DFT results

## CaF6Mo (R-3m)
DFT (PBEsol) results
volume: 12.6 Å³ per atom

## AsB2In2N3 (P3m1)
SCAN results
remark: doubtful
density of states within about 0.2 eV of the Fermi level: 0.405 states/eV per atom

## BrCl5K2Te (I4mm), -1.2% uniaxial strain along [100]
B3PW91 results
computed smallest direct gap: 3.733 eV

## Cd2Mg3S6Zn (P3m1)
HSE06 hybrid DFT results
volume: 23.2 Å³ per atom

## Mg7S5Se2 (R-3m)
PET-OMat-S (machine-learned potential) results
shear modulus (Hill average): 47.62 GPa
Young's modulus (Hill average): 116.4 GPa
elastic constant C11: 134.9 GPa
elastic constant C12: 39.26 GPa
elastic constant C13: 36.59 GPa
elastic constant C33: 133.5 GPa

## H3Sb (Ama2)
PET-OMat-S+D3(BJ) (machine-learned potential) results
volume: 16.3 Å³ per atom

## InGa3Al3As7 (R3m), -2.25% biaxial strain in the (0001) plane, other dimensions held
HSE06 hybrid DFT results
computed band gap: 1.38 eV

## Ag4V (C2/m)
PET-OMat-S (machine-learned potential) results
volume: 17.4 Å³ per atom

## NaBrF2 (R-3m), -2.4% biaxial strain in the (0001) plane
HSE06 hybrid DFT results
volume: 17.8 Å³ per atom

## Rh3Ta (P63/mmc)
r2SCAN meta-GGA results
density: 14.09 g/cm³
mean distance to the nearest neighbour: 2.710 Å
lattice constant a: 5.497 Å
lattice constant c: 4.410 Å
mean distance from the Ta site to its 12 nearest neighbours: 2.739 Å

## BCo4La (P6/mmm), spins ferromagnetic
r2SCAN meta-GGA results
magnetic moment: 0.64 μB per atom
measured: BCo4La (CeCo4B type, P6/mmm): saturation moment per atom 0.533 μB

## pyrite-type O2Pb, +1.5% uniaxial strain along [001]
MACE-MPA-0 (machine-learned potential) results
volume: 13.7 Å³ per atom
measured: unstrained O2Pb (P42/mnm): volume 13.88 Å³/atom (diffraction)

## PbSi6C3Ge4 (R3m)
r2SCAN meta-GGA results
density: 4.750 g/cm³
mean distance to the nearest neighbour: 2.112 Å
lattice constant a: 3.663 Å
lattice constant c: 63.38 Å
mean distance from the Pb site to its 3 nearest neighbours: 2.284 Å

## KFeO3 (Pm-3m), spins up-up-down
HSE06 hybrid DFT results
computed band gap: 0.00 eV

## Nb3Ta4 (P6/mmm)
PET-MAD-S 1.6 (machine-learned potential) results
lowest optical phonon at the zone centre (negative if imaginary): 84.38 cm⁻¹

## BaIrO2 (Cmcm), +2% biaxial strain in the (010) plane, other dimensions held
r2SCAN meta-GGA results
mean distance to the nearest neighbour: 2.214 Å
shortest distance from O to its first shell of neighbours: 2.036 Å
longest distance from O to its first shell of neighbours: 2.036 Å

## Ga3In5SSe7 (P3m1), at 0.5 GPa
r²SCAN+D3(BJ) results
volume: 26.8 Å³ per atom

## TiIr (P4/mmm), +1.8% shear strain between [001] and [100]
HSE12s+SOC results
computed band gap: 0.00 eV
measured: unstrained TiIr (phase not stated): band gap 0 eV (a metal, no gap)

## AuC2GeHf4 (P-6m2)
PET-OMat-S (machine-learned potential) results
elastic constant C44: 78.04 GPa
Poisson's ratio (Hill average): 0.281
longitudinal speed of sound in a polycrystal: 4.446 km/s
transverse speed of sound in a polycrystal: 2.455 km/s
elastic Debye temperature: 321.5 K

## Al4SiSnTe2 (I-4)
HSE06 hybrid DFT results
volume: 28.2 Å³ per atom

## CuPdSrZn (R3m)
r2SCAN meta-GGA results
bulk modulus: 57 GPa

## C3Hf4N (Cmmm)
rMS-RPBEl results
density of states within about 0.2 eV of the Fermi level: 0.159 states/eV per atom

## F2MnS6 (C2/m), spins alternating (110) planes
rev-vdW-DF2 results
magnetic moment: 0.00 μB per atom

## C2H6Cl5SeTa (Cmc21), at 2 GPa
rVV10 results
computed band gap: 2.00 eV

## Co3Pt5Ti (Imm2)
SevenNet-l3i5 (machine-learned potential) results
formation energy: -0.38 eV per atom

## wolframite-type O4WZn, on the lattice of MnWO4
WC results
computed smallest direct gap: 2.825 eV

## Ag2As4Sr3Zn2 (P-3m1)
DFT (PBEsol) results
volume: 23.4 Å³ per atom

## C16H24Cl2N2O4 (P-1)
HISS results
computed band gap: 2.95 eV

## SrCaCu4O4 (I-4m2), +4.5% shear strain between [100] and [001]
DFT-LDA results
remark: doubtful: the cells may differ in a second way, such as a distortion that only some of them made, so their differences needn't come from the stated change
electron effective mass: 0.47 electron masses

## AgBr7Cs2 (I4/mmm), on the lattice of Rb2AgBr7
DFT (PBEsol) results
computed smallest direct gap: 0.424 eV

## C11H6ClO3P (P-1)
PBE0 results
computed band gap: 4.15 eV

## Mg2Pt9Ru (P4/mmm)
DFT (PBEsol) results
volume: 14.8 Å³ per atom